First-principles data

Ag3 Cu3 Sn2 [Pmm2], -3% biaxial strain in the (001) plane, other dimensions held | DFT-LDA (remark: doubtful: the k-mesh, or the interpolation on it, may be too coarse) | density of states within about 0.2 eV of the Fermi energy: 0.254 states/eV per atom
F6 Li1 Ni1 Pt1 [P4_2nm] | r2SCAN meta-GGA | magnetic moment: 0.11 μB/atom
wurtzite InSb | PET-MAD-S 1.6 (machine-learned potential) | formation energy from the elements: -0.23 eV/atom [experiment: InSb (F-43m): formation enthalpy -30.5 kJ/mol, or -0.158 eV/atom (298.15 K)]
ordered InP0.4As0.4Sb0.2 [I-4m2] | GFN1-xTB (tight binding) | atomic volume: 28.6 Å³/atom
Al2 C1 Hg1 Si1 [P3m1], at 3 GPa | DFT (PBE) (remark: doubtful) | density of states within about 0.2 eV of the Fermi energy: 0.357 states/eV per atom
Sb3 Sc1 Se4 Te2 [R3m], -0.5% biaxial strain in the (0001) plane | DFT-LDA | strain energy: 0.408 meV atom⁻¹ | direction-averaged in-plane stress σ_ip (positive for tension): -0.490 GPa
Cs1 Si1 [I4_1/acd], +2.25% biaxial strain in the (100) plane, other dimensions held | DFT (PBEsol) | hole eff. mass (directional harmonic avg.): 1.257 m_0 | strain energy: 3.822 meV atom⁻¹ | direction-averaged in-plane stress σ_ip (positive for tension): 0.746 GPa
ordered TiTaSi1.5Ge0.5 [Pmm2] | r2SCAN meta-GGA | formation energy from the elements: -0.37 eV/atom
Ge2 Sn1 Te3 [Cm] | DFT (PBEsol) | atomic volume: 28.9 Å³/atom
fluorite-type PtSn2 [Fm-3m] | DFT (PBE) | ρ_calc: 10.20 g cm⁻³ | average nearest-neighbor distance: 2.838 angstrom | lattice parameter along the a axis: 6.555 angstrom | avg. NN distance at the Pt site (8 neighbors): 2.838 angstrom [experiment: a = 6.425 Å (fluorite type)]
α-CuInSe2 | DFT (PBE) | formation energy from the elements: -0.45 eV/atom [experiment: formation enthalpy -200 kJ/mol, or -0.52 eV/atom]
ordered In0.5Ga0.5AlO3 [R3], -2% biaxial strain in the (10-10) plane | DFT (PBE) | atomic volume: 9.9 Å³/atom
Ge3 O8 Zr1 [C222], -2% biaxial strain in the (100) plane | DFT (PBEsol) | hole eff. mass (directional harmonic avg.): 2.342 m_0 | strain energy: 7.299 meV atom⁻¹ | direction-averaged in-plane stress σ_ip (positive for tension): -4.925 GPa
Co1 Ge1 [Pm-3m], on the lattice of CoFe | DFT (PBE) | density of states within about 0.2 eV of the Fermi energy: 0.852 states/eV per atom | mean magnitude of the group velocity on the Fermi surface: 2.822 10⁵ m/s | spin polarisation near the Fermi level: -52.92 % | maximum atom-resolved spin moment: 0.562 μ_B
Cu3 Zn2 [R-3m] | PET-MAD-S 1.6 (machine-learned potential) | elastic stiffness constant C44: 10.09 GPa | isotropic Poisson ratio (VRH): 0.404 | longitudinal acoustic velocity (polycrystalline average): 4.043 km s⁻¹ | polycrystalline transverse sound velocity: 1.621 km s⁻¹ | Debye temperature from elastic constants: 235.9 K
Mn1 S1 [F-43m], at 2 GPa | DFT (PBE) | atomic volume: 21.5 Å³/atom [experiment: Mn1 S1 (F-43m) at ambient pressure: volume 21.95 Å³/atom (diffraction)]
In2 S1 Te2 [R-3m] | PBE+D3(BJ) | formation energy from the elements: -0.30 eV/atom
YSc5N6 [Pmmm], +1.6% biaxial strain in the (001) plane, other dimensions held | DFT (PBEsol) | calculated band gap: 0.00 eV
ordered Sn0.5Ge0.5SSe [Pm] | PET-OMAD-S+D3(BJ) (machine-learned potential) (remark: without LO-TO splitting) | highest-frequency Γ mode without LO–TO splitting: 327 cm⁻¹
Co4 Mn3 P4 W1 [Pm], +2.25% biaxial strain in the (100) plane | SevenNet-0 (machine-learned potential) | strain energy: 6.488 meV atom⁻¹ | direction-averaged in-plane stress σ_ip (positive for tension): 3.961 GPa
C2 Si1 Zr1 [P3m1] | DFT (PBEsol) | ρ_calc: 4.527 g cm⁻³ | average nearest-neighbor distance: 1.979 angstrom | lattice parameter along the a axis: 3.315 angstrom | avg. NN distance at the Zr site (4 neighbors): 2.132 angstrom
half-Heusler MgNiBi [F-43m], at 3 GPa | DFT (PBE) | lattice parameter along the a axis: 6.189 angstrom | ρ_calc: 8.179 g cm⁻³ | average nearest-neighbor distance: 2.680 angstrom | distance from bismuth to the closest atom in its first coordination shell: 2.680 angstrom | maximum distance from Bi to its first-shell neighbors: 2.680 angstrom | change in cell volume: -4.099 % [experiment: MgNiBi (cubic fluorite-like, F-43m) at ambient pressure: a = 6.166 Å]
B2 CsH, +1.5% shear strain between [110] and [001] | MACE-MPA-0 (machine-learned potential) | strain energy: 0.109 meV atom⁻¹ | shear stress σ_s: 0.081 GPa
ordered NiGe0.5Si0.5 [P2_1] | PET-OMat-S (machine-learned potential) | lowest ω_opt(Γ) (< 0 if imaginary): 87.53 cm⁻¹